Computed values

AlN, +1.5% uniaxial strain along [11-20]
functional: PBEsol
wavenumber of the lowest-lying optical phonon at the Brillouin zone centre (negative if imaginary): 235.2 cm^-1
direction-averaged optical dielectric constant: 4.579
measured: unstrained AlN (P63mc): electronic permittivity = 4.6

AuCu3-type ThSn₃, -3% biaxial strain in the (001) plane, other dimensions held
functional: PBEsol
wavenumber of the lowest-lying optical phonon at the Brillouin zone centre (negative if imaginary): 84.97 cm^-1

MnAl₃ (Pm3̄m, no. 221)
functional: BLYP
wavenumber of the lowest-lying optical phonon at the Brillouin zone centre (negative if imaginary): 158.3 cm^-1

epsilon-FeSi-type NiSi
functional: SevenNet-l3i5 (machine-learned potential)
wavenumber of the lowest-lying optical phonon at the Brillouin zone centre (negative if imaginary): 119.1 cm^-1

wurtzite InAs
functional: PBE
wavenumber of the lowest-lying optical phonon at the Brillouin zone centre (negative if imaginary): 38.72 cm^-1

HfNb₃Si₄ (Pmmn, no. 59)
functional: PET-OMAD-S (machine-learned potential)
wavenumber of the lowest-lying optical phonon at the Brillouin zone centre (negative if imaginary): -59.64 cm^-1

tetragonal ZrO₂, +3.6% uniaxial strain along [110]
functional: PBEsol
wavenumber of the lowest-lying optical phonon at the Brillouin zone centre (negative if imaginary): 66.50 cm^-1
direction-averaged optical dielectric constant: 5.627
polarization-averaged long-wavelength refractive index: 2.372
measured: ZrO2 (tetragonal, P42/nmc): refractive index = 2.05 (film, visible region, approximate); unstrained ZrO2 (tetragonal, P42/nmc): electronic permittivity = 4.9 (average over directions)

rock-salt TiC (Fm3̄m, no. 225), +1.5% biaxial strain in the (001) plane
functional: PBEsol
wavenumber of the lowest-lying optical phonon at the Brillouin zone centre (negative if imaginary): 499.8 cm^-1

alpha2-Ti₃Ga, -1.5% biaxial strain in the (0001) plane
functional: PBEsol
wavenumber of the lowest-lying optical phonon at the Brillouin zone centre (negative if imaginary): 134.8 cm^-1

cubic V₃Si, at 4 GPa
functional: PBEsol
wavenumber of the lowest-lying optical phonon at the Brillouin zone centre (negative if imaginary): 101.3 cm^-1

ordered W₀.₅Mo₀.₅Se₂, nanosheet, +0.75% uniaxial strain in its plane, at right angles to a shortest lattice vector
functional: Stillinger-Weber (force field)
remark: doubtful: the cell may not be fully relaxed
wavenumber of the lowest-lying optical phonon at the Brillouin zone centre (negative if imaginary): 121.2 cm^-1

ordered Ta₀.₅Nb₀.₅C (P4/mmm, no. 123)
functional: PBE
wavenumber of the lowest-lying optical phonon at the Brillouin zone centre (negative if imaginary): 177.7 cm^-1

Mg2TiSiO6 (R3)
functional: PBE
wavenumber of the lowest-lying optical phonon at the Brillouin zone centre (negative if imaginary): 227.6 cm^-1

6H-SiC (P63mc), +1.5% biaxial strain in the (0001) plane
functional: PBE
wavenumber of the lowest-lying optical phonon at the Brillouin zone centre (negative if imaginary): 140.8 cm^-1
direction-averaged optical dielectric constant: 7.190
polarization-averaged long-wavelength refractive index: 2.681
optical anisotropy Δn (ne − no): 0.017
measured: unstrained SiC (6-layer polytype, P63mc): size of the birefringence = 0.043 (at 589 nm, Thibault's sodium-light value); unstrained SiC (6H, P63mc): electronic permittivity = 6.7 (300 K), refractive index = 2.8 (at 400 nm)

SrAu₅ (P6/mmm, no. 191), -0.75% uniaxial strain along [0001]
functional: PET-OMat-S (machine-learned potential)
wavenumber of the lowest-lying optical phonon at the Brillouin zone centre (negative if imaginary): 36.51 cm^-1

HfBrCl (P4/nmm, no. 129)
functional: PBE
wavenumber of the lowest-lying optical phonon at the Brillouin zone centre (negative if imaginary): -71.91 cm^-1

cubic perovskite CsCdF3 (Pm-3m)
functional: LDA
wavenumber of the lowest-lying optical phonon at the Brillouin zone centre (negative if imaginary): 84.49 cm^-1

CaF2-type NiSi₂
functional: GFN1-xTB (tight binding)
wavenumber of the lowest-lying optical phonon at the Brillouin zone centre (negative if imaginary): 174.8 cm^-1

MoSnSi (P3₂12, no. 153), -2% biaxial strain in the (0001) plane
functional: PBEsol
wavenumber of the lowest-lying optical phonon at the Brillouin zone centre (negative if imaginary): 105.4 cm^-1

Cs₂RbCl₃ (I4/mmm, no. 139)
functional: PBE
wavenumber of the lowest-lying optical phonon at the Brillouin zone centre (negative if imaginary): 27.82 cm^-1
direction-averaged optical dielectric constant: 2.338

ordered SnS₁.₇₅Se₀.₂₅ (R3m, no. 160)
functional: MACE-MPA-0 (machine-learned potential)
wavenumber of the lowest-lying optical phonon at the Brillouin zone centre (negative if imaginary): 56.20 cm^-1

MoReS4, sheet, +0.8% biaxial strain in its plane
functional: PBE
wavenumber of the lowest-lying optical phonon at the Brillouin zone centre (negative if imaginary): 111.4 cm^-1

ordered Hf₀.₅Zr₀.₅O₂ (Cmmm, no. 65)
functional: PET-OMAD-S (machine-learned potential)
wavenumber of the lowest-lying optical phonon at the Brillouin zone centre (negative if imaginary): 25.51 cm^-1

Ba₂SnTiO₆ (I4/mmm, no. 139), on the lattice of Pb2SnTiO6
functional: PBEsol
wavenumber of the lowest-lying optical phonon at the Brillouin zone centre (negative if imaginary): 114.4 cm^-1
direction-averaged optical dielectric constant: 5.264
polarization-averaged long-wavelength refractive index: 2.294
optical anisotropy Δn (ne − no): -0.002

CdHgZnSe₃ (Cm, no. 8)
functional: Stillinger-Weber (force field)
wavenumber of the lowest-lying optical phonon at the Brillouin zone centre (negative if imaginary): 68.01 cm^-1

cubic LaAlO₃, +2% biaxial strain in the (111) plane
functional: r²SCAN
wavenumber of the lowest-lying optical phonon at the Brillouin zone centre (negative if imaginary): 121.2 cm^-1

V₃CN₂ (C2/m, no. 12)
functional: PET-OMat-S (machine-learned potential)
wavenumber of the lowest-lying optical phonon at the Brillouin zone centre (negative if imaginary): -90.18 cm^-1

sinoite (Si₂N₂O), +1% uniaxial strain along [100]
functional: PBE
wavenumber of the lowest-lying optical phonon at the Brillouin zone centre (negative if imaginary): 179.2 cm^-1

Ta₂VN₃ (P6̄, no. 174)
functional: MACE-MPA-0 (machine-learned potential)
wavenumber of the lowest-lying optical phonon at the Brillouin zone centre (negative if imaginary): 67.59 cm^-1

BaCaSn2O6 (I-42m)
functional: rigid-ion Morse (force field)
wavenumber of the lowest-lying optical phonon at the Brillouin zone centre (negative if imaginary): -52.20 cm^-1

MgTlH₃ (Pm3̄m, no. 221), +1% biaxial strain in the (110) plane
functional: PBE
wavenumber of the lowest-lying optical phonon at the Brillouin zone centre (negative if imaginary): 65.60 cm^-1
direction-averaged optical dielectric constant: 6.940

In₂NSb (P4̄m2, no. 115)
functional: MACE-MPA-0 (machine-learned potential)
remark: doubtful: it relaxed to a cell whose proportions differ from the given one's by over 8%
wavenumber of the lowest-lying optical phonon at the Brillouin zone centre (negative if imaginary): 57.81 cm^-1